Formula & Symmetry & Functional & Remark & Calculated optical energy gap from BSE on top of G0W0 [eV] & experiment \\
\hline
akimotoite (magnesium metasilicate) & - & G0W0 with the Bethe-Salpeter equation (from r²SCAN) & estimated for the indirect exciton, with the direct one at 9.24 eV & 9.13 & MgSiO3 (enstatite, Pbca): band gap = 8.8 eV (300 K, normal-incidence specular reflectance) \\
Ag2GeS3 & Cmc21, orthorhombic & G0W0 with the Wannier-Mott model (from r²SCAN) & estimated for the indirect exciton, with the direct one at 1.75 eV, and with the binding by the Wannier-Mott model & 1.63 & optical gap = 2.04 eV (extrapolated as for an indirect gap, at an unstated temperature, by diffuse reflectance, on a polycrystalline sample) \\